DFT results

When Si$_3$N$_2$O$_3$ (space group Cmcm, orthorhombic) is calculated with MACE-MPA-0 (machine-learned potential), the cell volume per atom is 9 Å³ per atom. In experiments on unstrained Cu3N (Pm-3m), the volume is 13.87 Å³/atom (diffraction). When anti-ReO3 Cu$_3$N ((001) in-plane biaxial strain of +2.25%) is calculated with HISS, the cell volume per atom is 14 Å³ per atom. We ran B1WC on AuGeP (space group R3m, rhombohedral) and found that its cell volume per atom is 21 Å³ per atom. We ran r2SCAN on BaZnSiGe$_2$ (space group I4mm, tetragonal) and found that its cell volume per atom is 22 Å³ per atom.